Simulation summary

* W3Mo3B2P2 (Amm2): PBEsol lattice constant a 3.071 Å, lattice parameter b 9.760 Å, lattice parameter c 8.438 Å, ρ 12.12 g/cm^3, avg. NN distance r_NN 2.257 Å, distance from tungsten to the closest atom in its first coordination shell 2.303 Å
* tetragonal rutile tin(IV) oxide, biaxially strained by -1.2% in the (110) plane: PBEsol lattice constant a 4.752 Å, lattice parameter c 3.173 Å, ρ 6.986 g/cm^3, avg. NN distance r_NN 2.048 Å, distance from tin to the closest atom in its first coordination shell 2.038 Å, distance from Sn to its farthest first-shell neighbor 2.070 Å [measured: unstrained SnO2 (cassiterite, P42/mnm): density 6.99 g/cm³ (pure material); unstrained SnO2 (rutile, P42/mnm): a = 4.737, c = 3.186 Å (low temperature)]
* Nb3Cr3C4 (P4mm), at 2.5 GPa: r²SCAN lattice constant a 3.107 Å, lattice parameter c 12.28 Å, ρ 6.760 g/cm^3, avg. NN distance r_NN 2.041 Å, average distance from the Cr site to its first coordination shell 2.097 Å
* CsRbPb2Cl6 (P4/mmm): PBEsol lattice constant a 5.607 Å, lattice parameter c 11.21 Å, ρ 3.983 g/cm^3, avg. NN distance r_NN 3.029 Å
* YScO3 (yttrium orthoscandate) (R3c): PBEsol lattice constant a 5.541 Å, lattice parameter c 14.29 Å, ρ 4.768 g/cm^3, avg. NN distance r_NN 2.092 Å [measured: YScO3 (perovskite, Pnma): density 4.931 g/cm³ (from unit-cell volume)]
* Ag5CuSn2 (Pm), -3% [100] uniaxial strain: PBE lattice constant a 4.995 Å, lattice parameter b 4.818 Å, lattice parameter c 6.168 Å, ρ 9.400 g/cm^3, avg. NN distance r_NN 2.871 Å, distance from tin to the closest atom in its first coordination shell 2.831 Å
* CSi5N8 (I-4): PBEsol lattice constant a 6.370 Å, lattice parameter c 6.163 Å, ρ 3.513 g/cm^3, avg. NN distance r_NN 1.646 Å, distance from carbon to the closest atom in its first coordination shell 1.531 Å, distance from C to its farthest first-shell neighbor 1.531 Å
* V6Cu2CO (P4/mmm), biaxially strained by +3% in the (001) plane: PBE lattice constant a 4.043 Å, lattice parameter c 7.666 Å, ρ 6.104 g/cm^3, avg. NN distance r_NN 2.131 Å, distance from oxygen to the closest atom in its first coordination shell 1.913 Å, distance from O to its farthest first-shell neighbor 2.022 Å
* chalcopyrite CdSnSb2: r²SCAN lattice constant a 6.571 Å, lattice parameter c 12.97 Å, ρ 5.629 g/cm^3, avg. NN distance r_NN 2.830 Å, distance from cadmium to the closest atom in its first coordination shell 2.827 Å, distance from Cd to its farthest first-shell neighbor 2.827 Å
* Ta5W2C7 (R-3m), biaxially strained by +2.25% in the (0001) plane: r²SCAN lattice constant a 3.207 Å, lattice parameter c 52.79 Å, ρ 14.37 g/cm^3, avg. NN distance r_NN 2.226 Å, distance from tungsten to the closest atom in its first coordination shell 2.185 Å, distance from W to its farthest first-shell neighbor 2.243 Å
* Mg2AsI (R3m), +1.5% uniaxial strain along [11-20]: PBEsol lattice constant a 4.408 Å, lattice parameter c 22.09 Å, ρ 3.318 g/cm^3, avg. NN distance r_NN 2.609 Å, distance from iodine to the closest atom in its first coordination shell 2.937 Å, distance from I to its farthest first-shell neighbor 3.300 Å
* SnSi7C8 (P3m1), biaxially strained by +2.4% in the (0001) plane: r²SCAN lattice constant a 3.214 Å, lattice parameter c 20.54 Å, ρ 3.718 g/cm^3, avg. NN distance r_NN 1.901 Å, distance from carbon to the closest atom in its first coordination shell 1.846 Å, distance from C to its farthest first-shell neighbor 2.062 Å
* SnCSi2O8 (C2), biaxially strained by -1.5% in the (010) plane: PBE lattice constant a 6.470 Å, lattice parameter b 6.579 Å, lattice parameter c 7.021 Å, ρ 3.499 g/cm^3, avg. NN distance r_NN 1.565 Å, distance from tin to the closest atom in its first coordination shell 1.959 Å
* SnSi2C3 (I-4m2): PBEsol lattice constant a 3.231 Å, lattice parameter c 13.82 Å, ρ 4.855 g/cm^3, avg. NN distance r_NN 1.947 Å, distance from carbon to the closest atom in its first coordination shell 1.906 Å, distance from C to its farthest first-shell neighbor 2.133 Å
* Sn3Si5 (Cmm2), +1% [100] uniaxial strain: PBEsol lattice constant a 8.267 Å, lattice parameter b 8.272 Å, lattice parameter c 5.851 Å, ρ 4.122 g/cm^3, avg. NN distance r_NN 2.474 Å, distance from silicon to the closest atom in its first coordination shell 2.407 Å
* Ti3Sn (Cmcm): r²SCAN lattice constant a 5.735 Å, lattice parameter b 10.50 Å, lattice parameter c 4.738 Å, ρ 6.107 g/cm^3, avg. NN distance r_NN 2.820 Å, distance from titanium to the closest atom in its first coordination shell 2.773 Å [measured: a = 5.87, b = 10.37, c = 4.76 Å (93 K, powder X-ray diffraction, on the paper's own axes); Ti3Sn (P63/mmc): density 6 g/cm³]
* SrMnSiO4 (P2_12_12_1): PBE+U lattice constant a 5.736 Å, lattice parameter b 6.445 Å, lattice parameter c 10.73 Å
* Ni4AgCuSn2 (R-3m), +1.5% biaxial strain in the (10-10) plane: PBE lattice constant a 4.259 Å, lattice parameter c 21.53 Å, ρ 9.334 g/cm^3, avg. NN distance r_NN 2.592 Å, distance from tin to the closest atom in its first coordination shell 2.588 Å, distance from Sn to its farthest first-shell neighbor 3.111 Å
* CoAsP (P21), -2.4% biaxial strain in the (001) plane: PBE lattice constant a 5.613 Å, lattice parameter b 5.598 Å, lattice parameter c 5.838 Å, ρ 6.529 g/cm^3, avg. NN distance r_NN 2.245 Å, distance from phosphorus to the closest atom in its first coordination shell 2.224 Å
* InGa3N4 (Pm): PBE lattice constant a 5.384 Å, lattice parameter b 3.301 Å, lattice parameter c 5.754 Å, ρ 6.172 g/cm^3, avg. NN distance r_NN 1.986 Å, β (conventional cell) 90.09 deg
* SnGe5 (C2/m): PBE lattice constant a 13.86 Å, lattice parameter b 4.185 Å, lattice parameter c 11.82 Å, ρ 5.161 g/cm^3, avg. NN distance r_NN 2.521 Å, β (conventional cell) 115.2 deg
* Nb3Si3C5 (Cm): PBEsol lattice constant a 4.509 Å, lattice parameter b 10.06 Å, lattice parameter c 5.526 Å, ρ 6.072 g/cm^3, avg. NN distance r_NN 1.932 Å, β (conventional cell) 112.7 deg
* W2Mo2SSe7 (P3m1), biaxially strained by -1% in the (0001) plane: PBE+D3(BJ) lattice constant a 3.230 Å, lattice parameter c 25.47 Å, ρ 8.262 g/cm^3, avg. NN distance r_NN 2.505 Å, distance from tungsten to the closest atom in its first coordination shell 2.416 Å, distance from W to its farthest first-shell neighbor 2.534 Å
* NbCrFe (Cm): PBE lattice constant a 8.499 Å, lattice parameter b 4.830 Å, lattice parameter c 7.900 Å, β (conventional cell) 90.00 deg